Simulation summary

According to PET-MAD-S 1.6 (machine-learned potential), a Sb atom occupying a Ge lattice site (site 7 of 11) in Ge11Si (P1, #1) (1 out of 22) has a substitution energy of 0.71 eV.

In the lab, CaMnO3 (Pnma) shows a band gap of 1.55 eV (onset of optical conductivity). At the DFT (LDA) level, orthorhombic perovskite CaMnO3 (remark: not the ground state; doubtful: the gap is so narrow that the bands may be crossed or inverted) shows a calculated band gap of 0.12 eV.

At the revPBE level, the (11-20) surface plane of CsRbSnF6 (cesium rubidium tin fluoride) (P3m1, #156) (9.3 Å thick) shows an ionization energy of 7.82 eV.

At the PET-OMAD-S (machine-learned potential) level, BiSbSTe2 (Cm) shows an elastic Debye temperature of 167.4 K.

At the rVV10 level, a 2D form of WTe2 (tungsten telluride) (R3m, #160) (4 monolayers) shows a calculated smallest direct gap of 0.832 eV.

At the DFT-r2SCAN level, ordered Sn0.5Si0.5O2 (I41/amd, #141) shows a calculated widest gap near the Fermi level of 2.542 eV and a calculated gap between filled and empty levels of 2.542 eV.

According to DFT-HSE06, the (100) surface plane of intermetallic OsRuAl4 (C2/m, #12) (12.5 Å thick) has a calculated band gap of 0.00 eV.

At the WC level, the (001) surface of LaB12 (Fm-3m) (11.4 Å film) shows a density of states within about 0.2 eV of the Fermi level of 0.217 states/eV per atom.